| compound | space group | case | experiment | theory | remark | result |
|---|---|---|---|---|---|---|
| Ba4HgFe3(SO4)8 | P-3, No. 147 | - | - | r²SCAN+U | - | formation energy -2.02 eV per atom |
| Si24O48(O2) | P4/mmm | - | - | r2SCAN meta-GGA | - | theoretical band gap 3.38 eV |
| β-Be3N2 | - | - | Be3N2 (Ia-3): volume 6.75 Å³/atom (diffraction) | r2SCAN meta-GGA | - | volume 6.8 Å³ per atom |
| beryllium gallium aluminum oxide Be2Ga2Al4O11 | C2/c, No. 15 | - | - | r2SCAN meta-GGA | - | density 4.35 g/cm³; energy above competing phases 93 meV/atom; cohesive energy 5.94 eV/atom |
| Bi8PdO8Br12 | C2/m, No. 12 | - | - | r²SCAN+rVV10 | - | density 7.41 g/cm³; energy above competing phases 43 meV/atom; cohesive energy 3.33 eV/atom |
| Ni6GeSi | P4/mmm | (112) surface | - | r2SCAN meta-GGA | on (112), C nearest to Ni, O to Si, at a higher saddle than the lowest, with the bond at 1.22 Å | transition-state energy for splitting CO2 in r2SCAN 0.67 eV |
| titanium tin oxide Ti6Sn2O | I4/mmm, No. 139 | - | - | r2SCAN meta-GGA | - | volume 16.2 Å³ per atom |
| nickel tantalum oxide Ni3Ta7O19 | P6_3/m, No. 176 | - | - | r2SCAN meta-GGA | - | density 8.59 g/cm³; energy above competing phases 122 meV/atom; cohesive energy 6.89 eV/atom |
| Ca14Ti13H2O39 | Pm | - | - | r²SCAN+U | - | shear modulus 84 GPa; Young's modulus 213 GPa |
| LaO(NO3) | Pcca, No. 54 | - | - | r2SCAN meta-GGA | - | density 4.60 g/cm³; energy above competing phases -57 meV/atom; cohesive energy 5.18 eV/atom |
| cobalt technetium nitride CoTcN2 | P-6m2, No. 187 | - | - | r2SCAN meta-GGA | - | bulk modulus 251 GPa |
| praseodymium ruthenium boride PrRu2B2 | Fddd, No. 70 | - | - | r2SCAN meta-GGA | - | density 8.11 g/cm³; energy above competing phases -72 meV/atom; states at Fermi level 0.41 per eV per atom |
| Ti4Re2O | Fd-3m | (211) surface | - | r2SCAN meta-GGA | - | surface energy 2.40 J/m² |
| Ba6La6RhPd24Zn8 | Pm-3m, No. 221 | - | - | r2SCAN meta-GGA | - | bulk modulus 79 GPa |
| CrO2 | Pa-3 | (111) surface, slab: large | - | RPBE | - | adsorption energy of OH by RPBE 1.20 eV; adsorption energy of OOH by RPBE 4.22 eV; adsorption energy of OH less that of OOH by RPBE -3.01 eV |
| calcium iridium germanide Ca2IrGe3 | P6/mmm, No. 191 | - | - | DFT (PBEsol) | - | shear modulus 39 GPa; Young's modulus 98 GPa |
| anglesite (PbSO4) | - | - | - | G0W0 with spin-orbit coupling | - | theoretical band gap 6.14 eV |
| InAlSeS | Ima2 | - | - | r2SCAN meta-GGA | - | density 4.31 g/cm³; cohesive energy 3.79 eV/atom; states at Fermi level 0.034 per eV per atom |
| NaCuReCl6 | P21 | - | - | r²SCAN+rVV10 | - | volume 22.9 Å³ per atom |
| Ti4Sb2S11 | P3 | - | - | r²SCAN+rVV10 | - | magnetic moment 0.00 μB per atom |
| CuAsTe | Pnma | - | - | r2SCAN meta-GGA | - | formation energy -0.07 eV per atom |
| Cu18In9Ga8SbO36 | P-3m1, No. 164 | - | - | r²SCANh | - | volume 12.4 Å³ per atom |
| ordered Bi2Te1.5S1.5 | R3m, No. 160 | - | Bi2Te1.5S1.5 (alloy, R-3m): band gap 0.2 eV (ARPES at 10-80 K) | HSE06+D3 | - | theoretical band gap 0.56 eV |
| ZrSnS3 | Pnma | (100) surface | - | r²SCAN+rVV10 | - | surface energy 0.33 J/m² |